Compound; Space group; Case; Functional; Remark; Result; experimental value
Pd4Zn3Al; I4/mmm; -; MACE-MPA-0 (machine-learned potential); doubtful: it relaxed to a cell whose proportions differ from the given one's by over 8%; "polycrystalline shear modulus in the Voigt-Reuss-Hill approximation 25.49 GPa; Hill Young's modulus EH 71.85 GPa; C11 205.7 GPa; C12 59.69 GPa; C13 131.1 GPa; C33 132.7 GPa"; -
pyrite-type silica; -; -; PBEsol; -; bulk modulus B 331 GPa; SiO2 (amorphous): bulk modulus 38 GPa (293 K)
Ga4AlAs5; I-4; +1% biaxial strain in the (001) plane; SCAN; -; calculated minimum vertical band gap 0.971 eV; Al0.2Ga0.8As (alloy, F-43m): band gap 1.7 eV (film, host layers of quantum well solar cell)
Li2CaPbCl6; R3; uniaxial strain ∥ [0001]: -3%; PBEsol; -; "E_strained − E_unstrained 1.794 meV atom⁻¹; stress along the uniaxial loading direction (positive for tension) -0.730 GPa"; -
bcc nickel; -; -; PBEsol+SOC; -; net magnetization 0.50 μB/atom; Ni (bcc, Im-3m): saturation moment per atom 0.52 μB (film under 3.5 nm thick on GaAs(001))
Zn3Ga3Si2TaO14; P321; -; r2SCAN; -; average volume per atom 11.1 Å³/atom; -
MgHg3S3Te; P3m1; -; HSE06; -; calculated band gap 0.00 eV; -
SnGe4C; Cm; uniaxial strain ∥ [001]: -1%; r2SCAN; -; calculated band gap 0.00 eV; -
Sr2RuPt3Si4; P-4m2; -; PET-OMat-S (machine-learned potential); -; "polycrystalline shear modulus in the Voigt-Reuss-Hill approximation 52.42 GPa; Hill Young's modulus EH 136.5 GPa; C11 183.8 GPa; C12 86.04 GPa; C13 86.59 GPa; C33 152.9 GPa"; -
NiAg6; I4/mmm; -; r2SCAN; -; density of states N(E) averaged over approximately EF ± 0.2 eV 0.413 states/eV per atom; -
HfTiAg; P4/mmm; -; LAK; doubtful: it includes the strain energy of another functional's geometry; energy difference ΔE with respect to the I4mm phase 4.70 meV atom⁻¹; -
VRe; Imma; -; LDA; doubtful: it includes the strain energy of another functional's geometry; formation energy from the elements -0.30 eV per atom; -
C30H36Br2N2O4; P-1; -; TM; doubtful: it includes the strain energy of another functional's geometry; formation energy from the elements -0.23 eV per atom; -
W3Au; Pm-3n; uniaxial strain ∥ [111]: -0.8%; r2SCAN; doubtful; density of states N(E) averaged over approximately EF ± 0.2 eV 0.592 states/eV per atom; -
MgIn2SiN4; I-42m; +2.4% biaxial strain in the (001) plane, other dimensions held; PBEsol; -; me* 0.16 m_0; -
BiNbO4; Cmc21; +1.5% biaxial strain in the (001) plane; MACE-MPA-0 (machine-learned potential); -; average volume per atom 14.8 Å³/atom; unstrained BiNbO4 (P-1): volume 13.55 Å³/atom (diffraction)